- LiY$_3$Pd$_2$Zn$_2$ (space group R$\bar{3}$m, no. 166): SevenNet-0 (machine-learned potential) VRH shear modulus G 8.04 GPa, VRH-averaged elastic modulus E 23.05 GPa, elastic stiffness constant C$_{11}$ 71.43 GPa, elastic stiffness constant C$_{12}$ 63.39 GPa, elastic stiffness constant C$_{13}$ 48.24 GPa, elastic stiffness constant C$_{33}$ 65.16 GPa
- Ta$_2$Ag (space group I4/mcm, no. 140): PET-OMat-S (machine-learned potential) VRH shear modulus G 24.59 GPa, VRH-averaged elastic modulus E 70.72 GPa, elastic stiffness constant C$_{11}$ 272.4 GPa, elastic stiffness constant C$_{12}$ 165.0 GPa, elastic stiffness constant C$_{13}$ 132.2 GPa, elastic stiffness constant C$_{33}$ 309.1 GPa
- PbHgTe2 (space group P4/mmm): MACE-MPA-0 (machine-learned potential) VRH shear modulus G 13.62 GPa, VRH-averaged elastic modulus E 36.15 GPa, elastic stiffness constant C$_{11}$ 55.11 GPa, elastic stiffness constant C$_{12}$ 32.84 GPa, elastic stiffness constant C$_{13}$ 20.59 GPa, elastic stiffness constant C$_{33}$ 55.74 GPa
- TiBiFe2O6 (space group R3, No. 146): MACE-MPA-0 (machine-learned potential) VRH shear modulus G 32.43 GPa, VRH-averaged elastic modulus E 89.45 GPa, elastic stiffness constant C$_{11}$ 200.9 GPa, elastic stiffness constant C$_{12}$ 104.9 GPa, elastic stiffness constant C$_{13}$ 88.01 GPa, elastic stiffness constant C$_{33}$ 160.1 GPa
- In$_2$GaNAs$_2$ (space group Imm2, no. 44): PET-OMat-S (machine-learned potential) VRH shear modulus G 30.99 GPa, VRH-averaged elastic modulus E 80.28 GPa
- Sc3AuN (space group Pm-3m, No. 221): PET-OMat-S (machine-learned potential) VRH shear modulus G 58.29 GPa, VRH-averaged elastic modulus E 148.8 GPa, elastic stiffness constant C$_{11}$ 174.1 GPa, elastic stiffness constant C$_{12}$ 79.51 GPa, elastic stiffness constant C$_{44}$ 67.02 GPa
- GaBP2 (space group P-4m2): DFT-r2SCAN VRH shear modulus G 91.21 GPa, VRH-averaged elastic modulus E 218.1 GPa, elastic stiffness constant C$_{11}$ 247.1 GPa, elastic stiffness constant C$_{12}$ 32.51 GPa, elastic stiffness constant C$_{13}$ 69.66 GPa
- ordered BeHg$_{0.5}$Zn$_{1.5}$S$_3$ (space group P3m1, no. 156): MACE-MPA-0+D3(BJ) (machine-learned potential) VRH shear modulus G 29.39 GPa, VRH-averaged elastic modulus E 78.50 GPa, elastic stiffness constant C$_{11}$ 117.7 GPa, elastic stiffness constant C$_{12}$ 56.90 GPa, elastic stiffness constant C$_{13}$ 51.19 GPa, elastic stiffness constant C$_{33}$ 168.6 GPa
- ordered W$_{0.5}$Mo$_{0.5}$Te$_2$ (space group P$\bar{6}$m2, no. 187): rev-vdW-DF2 VRH shear modulus G 32.12 GPa, VRH-averaged elastic modulus E 76.11 GPa, elastic stiffness constant C$_{11}$ 129.8 GPa, elastic stiffness constant C$_{12}$ 28.41 GPa, elastic stiffness constant C$_{13}$ 11.87 GPa
- Ti4VCN4 (space group R3m): SevenNet-l3i5 (machine-learned potential) VRH shear modulus G 121.4 GPa, VRH-averaged elastic modulus E 318.0 GPa, elastic stiffness constant C$_{11}$ 424.8 GPa, elastic stiffness constant C$_{12}$ 189.7 GPa, elastic stiffness constant C$_{13}$ 208.8 GPa, elastic stiffness constant C$_{33}$ 450.2 GPa
- ordered TlBr$_{0.5}$I$_{0.5}$ (space group P4/mmm, no. 123): PET-OMAD-S (machine-learned potential) VRH shear modulus G 6.46 GPa, VRH-averaged elastic modulus E 17.42 GPa, elastic stiffness constant C$_{11}$ 28.03 GPa, elastic stiffness constant C$_{12}$ 23.62 GPa, elastic stiffness constant C$_{13}$ 5.48 GPa, elastic stiffness constant C$_{33}$ 46.82 GPa
- Na$_3$Cr$_3$GeO$_8$ (space group P2/m, no. 10): PET-OMat-S (machine-learned potential) VRH shear modulus G 64.38 GPa, VRH-averaged elastic modulus E 159.7 GPa, Poisson's ratio (Hill) 0.240, polycrystalline longitudinal sound velocity 6.742 km s⁻¹, isotropic aggregate V$_S$ 3.941 km s⁻¹, Debye temperature derived from elastic moduli 578.7 K
- Ga4AsSb3 (space group P-43m), on the lattice of Ga4PSb3: PET-MAD-S 1.6 (machine-learned potential) VRH shear modulus G 32.51 GPa, VRH-averaged elastic modulus E 82.61 GPa, elastic stiffness constant C$_{11}$ 88.82 GPa, elastic stiffness constant C$_{12}$ 45.55 GPa, elastic stiffness constant C$_{44}$ 42.72 GPa
- Si-I: WC VRH shear modulus G 61.52 GPa, VRH-averaged elastic modulus E 151.5 GPa, elastic stiffness constant C$_{11}$ 156.7 GPa, elastic stiffness constant C$_{12}$ 62.64 GPa, elastic stiffness constant C$_{44}$ 73.62 GPa [measured: shear modulus 66.6 GPa (isotropic aggregate from single-crystal data), Young's modulus 160 GPa (roughly), C11 165.77 GPa (diamond structure, 298 K), C12 64 GPa (single crystal, 300 K), C44 79.59 GPa (diamond cubic, single crystal)]
- CsRbFCl (space group P4mm, no. 99): DFT-PBE VRH shear modulus G 5.75 GPa, VRH-averaged elastic modulus E 15.10 GPa, elastic stiffness constant C$_{11}$ 25.93 GPa, elastic stiffness constant C$_{12}$ 12.07 GPa, elastic stiffness constant C$_{13}$ 8.54 GPa
- AgTlSe$_2$ (space group I4$_1$/amd, no. 141): PET-OMat-S (machine-learned potential) VRH shear modulus G 18.99 GPa, VRH-averaged elastic modulus E 50.41 GPa, energy per atom referenced to the P3m1 structure 39.52 meV atom⁻¹, Poisson's ratio (Hill) 0.327, polycrystalline longitudinal sound velocity 3.021 km s⁻¹, isotropic aggregate V$_S$ 1.531 km s⁻¹
- CoNi4Si10 (space group R-3m): SevenNet-0 (machine-learned potential) VRH shear modulus G 20.20 GPa, VRH-averaged elastic modulus E 58.01 GPa, elastic stiffness constant C$_{11}$ 183.7 GPa, elastic stiffness constant C$_{12}$ 135.3 GPa, elastic stiffness constant C$_{13}$ 129.8 GPa, elastic stiffness constant C$_{33}$ 192.3 GPa
- Cs4SnGeCl12 (space group R-3m): DFT-PBEsol VRH shear modulus G 6.09 GPa, VRH-averaged elastic modulus E 15.43 GPa, elastic stiffness constant C$_{11}$ 20.00 GPa, elastic stiffness constant C$_{12}$ 7.13 GPa, elastic stiffness constant C$_{13}$ 6.20 GPa
- KHgSb (space group P6$_3$/mmc, no. 194): DFT-PBE (remark: doubtful: the smearing may have much effect on the result) VRH shear modulus G 10.72 GPa, VRH-averaged elastic modulus E 27.42 GPa, elastic stiffness constant C$_{11}$ 58.96 GPa, elastic stiffness constant C$_{12}$ 32.25 GPa, Poisson's ratio (Hill) 0.279, polycrystalline longitudinal sound velocity 2.522 km s⁻¹
- Ti$_2$N$_2$O (space group Cmc2$_1$, no. 36): DFT-PBEsol VRH shear modulus G 27.90 GPa, VRH-averaged elastic modulus E 76.81 GPa, Poisson's ratio (Hill) 0.377, polycrystalline longitudinal sound velocity 7.030 km s⁻¹, isotropic aggregate V$_S$ 3.127 km s⁻¹
- Sc8P3I3 (space group C2/m): SevenNet-0 (machine-learned potential) VRH shear modulus G 22.81 GPa, VRH-averaged elastic modulus E 60.59 GPa
- CoCuAl2 (space group R3m): MACE-MPA-0 (machine-learned potential) VRH shear modulus G 45.50 GPa, VRH-averaged elastic modulus E 121.6 GPa, elastic stiffness constant C$_{11}$ 182.0 GPa, elastic stiffness constant C$_{12}$ 104.3 GPa, elastic stiffness constant C$_{13}$ 81.46 GPa, elastic stiffness constant C$_{33}$ 216.6 GPa
- zinc blende ZnSe: RPBE VRH shear modulus G 26.64 GPa, VRH-averaged elastic modulus E 69.57 GPa, elastic stiffness constant C$_{44}$ 37.64 GPa [measured: shear modulus 29.1 GPa, Young's modulus 71 GPa (298 K, Irtran 4), C44 44.05 GPa (cubic, single crystal, 298 K)]
- NiCo$_2$Al$_2$ (space group P3m1, no. 156): MACE-MPA-0 (machine-learned potential) VRH shear modulus G 47.09 GPa, VRH-averaged elastic modulus E 126.4 GPa, elastic stiffness constant C$_{11}$ 214.1 GPa, elastic stiffness constant C$_{12}$ 123.0 GPa, elastic stiffness constant C$_{13}$ 76.72 GPa, elastic stiffness constant C$_{33}$ 226.6 GPa
- W$_4$CoAg (space group R$\bar{3}$m, no. 166): EAM (force field) (remark: doubtful: it relaxed to a cell whose proportions differ from the given one's by over 8%) VRH shear modulus G 58.09 GPa, VRH-averaged elastic modulus E 160.3 GPa, elastic stiffness constant C$_{11}$ 355.8 GPa, elastic stiffness constant C$_{12}$ 188.5 GPa, elastic stiffness constant C$_{13}$ 166.1 GPa, elastic stiffness constant C$_{33}$ 274.7 GPa
- rock salt InN: WC VRH shear modulus G 101.9 GPa, VRH-averaged elastic modulus E 254.0 GPa, elastic stiffness constant C$_{11}$ 271.6 GPa, elastic stiffness constant C$_{12}$ 114.0 GPa, elastic stiffness constant C$_{44}$ 121.1 GPa, Poisson's ratio (Hill) 0.246
- ScIn$_3$O$_6$ (space group R3, no. 146): MACE-MPA-0 (machine-learned potential) VRH shear modulus G 64.80 GPa, VRH-averaged elastic modulus E 170.8 GPa, elastic stiffness constant C$_{11}$ 265.7 GPa, elastic stiffness constant C$_{12}$ 134.2 GPa, elastic stiffness constant C$_{13}$ 103.5 GPa, elastic stiffness constant C$_{33}$ 210.2 GPa
- ordered CuBr$_{0.75}$Cl$_{0.25}$ (space group Pm$\bar{3}$m, no. 221): DFT-PBE VRH shear modulus G 9.94 GPa, VRH-averaged elastic modulus E 28.04 GPa, elastic stiffness constant C$_{11}$ 61.95 GPa, elastic stiffness constant C$_{12}$ 47.90 GPa, elastic stiffness constant C$_{44}$ 12.53 GPa, Poisson's ratio (Hill) 0.411
- MgNiS$_2$ (space group Fd$\bar{3}$m, no. 227): PET-OMat-S (machine-learned potential) VRH shear modulus G 51.96 GPa, VRH-averaged elastic modulus E 128.3 GPa, elastic stiffness constant C$_{11}$ 157.4 GPa, elastic stiffness constant C$_{12}$ 42.27 GPa, elastic stiffness constant C$_{44}$ 48.52 GPa
- ordered ZnTe$_{0.25}$Se$_{0.5}$S$_{0.25}$ (space group P$\bar{4}$2m, no. 111): Stillinger-Weber (force field) VRH shear modulus G 33.17 GPa, VRH-averaged elastic modulus E 86.84 GPa, elastic stiffness constant C$_{11}$ 108.3 GPa, elastic stiffness constant C$_{12}$ 56.08 GPa, elastic stiffness constant C$_{13}$ 59.91 GPa, elastic stiffness constant C$_{33}$ 113.5 GPa
- Ti3HfCN3 (space group Amm2): GFN1-xTB (tight binding) VRH shear modulus G 115.0 GPa, VRH-averaged elastic modulus E 293.4 GPa
- SnSi$_2$ (space group P$\bar{3}$m1, no. 164): PET-OMAD-S (machine-learned potential) VRH shear modulus G 32.77 GPa, VRH-averaged elastic modulus E 84.18 GPa, elastic stiffness constant C$_{11}$ 112.8 GPa, elastic stiffness constant C$_{12}$ 43.18 GPa, elastic stiffness constant C$_{13}$ 37.13 GPa, elastic stiffness constant C$_{33}$ 125.0 GPa